Calculated properties

Within PET-MAD-S 1.6+D3(BJ) (machine-learned potential), Se1 Zn1 is found to have a Hill shear modulus of 30.53 GPa, a VRH Young's modulus of 78.91 GPa, an elastic stiffness coefficient c$_{11}$ of 89.06 GPa, an elastic stiffness coefficient c$_{12}$ of 50.52 GPa and an elastic stiffness coefficient c$_{44}$ of 41.55 GPa. Experiment gives it a shear modulus of 29.1 GPa, a Young's modulus of 75.4 GPa (polycrystal, ultrasonic pulse-echo overlap), a C11 of 80.96 GPa (single crystal), a C12 of 50.2 GPa (cubic, single crystal, 298 K) and a C44 of 44.1 GPa (298 K). In3AlSbN3 (Pmm2) was studied in PET-MAD-S 1.6 (machine-learned potential), where its Hill shear modulus equals 41.26 GPa and its VRH Young's modulus equals 109.1 GPa. cubic ordered Cd$_{0.5}$Zn$_{0.5}$Al$_2$O$_4$ (F$\bar{4}$3m, No. 216) was studied in GGA-PBEsol, where its Hill shear modulus equals 81.89 GPa, its VRH Young's modulus equals 215.4 GPa, its elastic stiffness coefficient c$_{11}$ equals 262.0 GPa, its elastic stiffness coefficient c$_{12}$ equals 160.2 GPa and its elastic stiffness coefficient c$_{44}$ equals 112.7 GPa. monoclinic Si8 Ta1 W3 (P2/m, No. 10) was studied in PET-OMAD-S (machine-learned potential), where its Hill shear modulus equals 156.3 GPa, its VRH Young's modulus equals 373.9 GPa, its polycrystalline Poisson's ratio ν (Hill average) equals 0.196, its aggregate compressional wave velocity V$_P$ equals 6.518 km/s, its polycrystalline transverse sound velocity equals 4.009 km/s and its θ$_D$ from elastic constants equals 551.6 K. Within r²SCAN, zinc blende Si$_{0.5}$Ge$_{0.5}$ (F$\bar{4}$3m, No. 216) is found to have a Hill shear modulus of 63.91 GPa, a VRH Young's modulus of 153.1 GPa, an elastic stiffness coefficient c$_{11}$ of 148.9 GPa, an elastic stiffness coefficient c$_{12}$ of 52.01 GPa and an elastic stiffness coefficient c$_{44}$ of 76.94 GPa. Within SevenNet-l3i5 (machine-learned potential), HfSi3C2Ge2 (Pm) is found to have a Hill shear modulus of 28.55 GPa, a VRH Young's modulus of 79.20 GPa, a polycrystalline Poisson's ratio ν (Hill average) of 0.387, an aggregate compressional wave velocity V$_P$ of 5.320 km/s, a polycrystalline transverse sound velocity of 2.283 km/s and a θ$_D$ from elastic constants of 302.5 K. Si was studied in CHGNet 0.3.0 (machine-learned potential), where its Hill shear modulus equals 42.40 GPa, its VRH Young's modulus equals 106.2 GPa, its elastic stiffness coefficient c$_{11}$ equals 120.0 GPa, its elastic stiffness coefficient c$_{12}$ equals 47.16 GPa, its elastic stiffness coefficient c$_{44}$ equals 46.94 GPa and its polycrystalline Poisson's ratio ν (Hill average) equals 0.252. Experimentally, Si (Fd-3m) has a shear modulus of 63.7 GPa (300 K, sqrt(C44(C11-C12)/2) from single-crystal constants), a Young's modulus of 160 GPa (300 K, nominal value), a C11 of 166 GPa (single crystal, 300 K), a C12 of 64 GPa (single crystal, 300 K), a C44 of 79.57 GPa (diamond, 293 K) and a Poisson's ratio of 0.22 (polycrystal, polysilicon). trigonal Al3 As1 P1 Sb1 (P3m1, No. 156) was studied in GGA-PBEsol, where its Hill shear modulus equals 36.82 GPa, its VRH Young's modulus equals 93.40 GPa, its elastic stiffness coefficient c$_{11}$ equals 122.1 GPa, its elastic stiffness coefficient c$_{12}$ equals 41.56 GPa and its elastic stiffness coefficient c$_{13}$ equals 35.71 GPa. Within rigid-ion Morse (force field), orthorhombic Ba3 O9 Sn2 Zr1 (Cmmm, No. 65) is found to have a Hill shear modulus of 95.99 GPa and a VRH Young's modulus of 240.5 GPa. Within PW91, half-Heusler ScNiBi (F-43m) is found to have a Hill shear modulus of 53.41 GPa, a VRH Young's modulus of 133.9 GPa, an elastic stiffness coefficient c$_{11}$ of 167.3 GPa, an elastic stiffness coefficient c$_{12}$ of 52.09 GPa and an elastic stiffness coefficient c$_{44}$ of 50.77 GPa. orthorhombic As1 Ga1 In2 Sb2 (Imm2, No. 44) was studied in r²SCAN, where its Hill shear modulus equals 26.60 GPa, its VRH Young's modulus equals 67.75 GPa, its polycrystalline Poisson's ratio ν (Hill average) equals 0.274, its hardness (Vickers, empirical estimate) equals 4.016 GPa, its aggregate compressional wave velocity V$_P$ equals 3.922 km/s and its polycrystalline transverse sound velocity equals 2.189 km/s. Pb2SbTaS6 (C2/m) was studied in SevenNet-l3i5 (machine-learned potential), where its Hill shear modulus equals 12.73 GPa, its VRH Young's modulus equals 35.36 GPa, its polycrystalline Poisson's ratio ν (Hill average) equals 0.389, its aggregate compressional wave velocity V$_P$ equals 3.404 km/s, its polycrystalline transverse sound velocity equals 1.453 km/s and its θ$_D$ from elastic constants equals 167.1 K.